Calculated properties

* SrNiRhGa2 [P4/nmm]: LDA volume per atom 17 Å³/atom
* GeSiO4 [P3121]: r²SCAN+rVV10, averaged at 300 K mean hole effective mass m_h* 8.66 mₑ
* TaO(AsO4) [Cmc21]: r2SCAN formation energy per atom -2.2 eV/atom
* CaSnN2 [Pna21]: the study of doping limits (r²SCAN+rVV10, against HSE06's band edges) p-type dopability limit above the valence band edge 1.19 eV, n-type dopability limit below the conduction-band minimum (CBM) -0.59 eV
* CsScO2 [P63/mmc]: r2SCAN net magnetic moment μ 0.0 μB per atom
* Ni3Mo4O15 [P-1]: r²SCAN+U+rVV10 formation energy per atom -1.7 eV/atom
* RuSbAs(102) surface [P212121]: r2SCAN adsorption energy of the undissociated H2 molecule with the r²SCAN meta-GGA -0.64 eV
* Mn3Ni2Si [Fd-3m]: r2SCAN ρ_calc 6.77 g/cm^3, ΔE vs. competing phases -43 meV atom⁻¹, cohesive energy of the solid 4.35 eV/atom, density of states at the Fermi level 0.53 per eV per atom
* Sc7Pd40Sn8Si [I4/mmm]: r2SCAN bulk modulus B_0 146 GPa
* Ca17PbO18 [P4/mmm]: HSE06 theoretical bandgap 3.0 eV
* HfGa2 [I41/amd]: r2SCAN net magnetic moment μ 0.0 μB per atom
* OsPd8Au3Sn12 [P2/m]: r2SCAN formation energy per atom -0.3 eV/atom
* KBiSe2 [C2/c]: r²SCAN+rVV10 theoretical bandgap 1.4 eV [expt.: KBiSe2 (R-3m): band gap 1.09 eV (powder, diffuse reflectance)]
* KBaPd6 [P-6m2]: r2SCAN bulk modulus B_0 88 GPa
* Ca3V2O8 (calcium orthovanadate) [C2/m]: HSE06 theoretical bandgap 5.1 eV [expt.: Ca3V2O8 (R3c): optical gap 3.55 eV (powder, UV-vis diffuse reflectance onset)]
* Ti2FePd [Fm-3m]: r2SCAN volume per atom 15 Å³/atom
* NaSbTe2 [R-3m]: HSE06 with spin-orbit coupling offset of the lowest direct bandgap above the fundamental bandgap (HSE06 hybrid functional with spin–orbit interaction) 0.18 eV, HSE06 energy gap without minus with spin-orbit interaction 0.20 eV
* Ti7Al3B20 [P6/mmm]: r2SCAN ρ_calc 4.11 g/cm^3, ΔE vs. competing phases 38 meV atom⁻¹, cohesive energy of the solid 6.34 eV/atom, density of states at the Fermi level 0.17 per eV per atom
* AlRhO2 [R-3m]: r2SCAN (remark: the magnetic order is undecided) net magnetic moment μ 0.1 μB per atom
* YScN2 [R-3m]: r2SCAN theoretical smallest direct gap 1.08 eV
* double perovskite Ca2MnWO6: r²SCAN+U formation energy per atom -2.8 eV/atom
* Ti2CN [R-3m]: r2SCAN formation energy per atom -1.5 eV/atom
* Na2Lu4Si8PN17 [Cm]: r2SCAN electronic dielectric permittivity ε_el (r2SCAN meta-GGA) 4.42
* Ti5ZnSb3 [P63/mcm]: PBEsol bulk modulus B_0 129 GPa
* Cs3BS3 [P21/c]: HSE06 theoretical smallest direct gap 3.54 eV, theoretical E_g (with SOC) 3.53 eV
* Sc17SnSe18S18 [P1]: HSE06 theoretical bandgap 0.8 eV
* Hf3Pd4As4 [Pm]: r2SCAN theoretical bandgap 0.0 eV
* SrAl2Ge2O8 [P-3]: an estimate of Ce³⁺'s light (r²SCAN+U ΔSCF and a learned potential's force constants) estimated ΔE_Stokes(Ce³⁺) 0.14 eV, predicted full width at half maximum of each of the two Ce³⁺ emission sub-bands at 300 K 150 meV
* La2Pd6Si [Immm], (031) surface: r2SCAN specific surface energy 1.2 J/m^2
* Hf32CuC28S8 [P3m1]: r2SCAN theoretical bandgap 0.0 eV
* Cu4Mg4NiO9 [Imm2]: HSE06 theoretical bandgap 3.3 eV
* Pt2Ti9N8 [I4/mmm]: r2SCAN formation energy per atom -1.7 eV/atom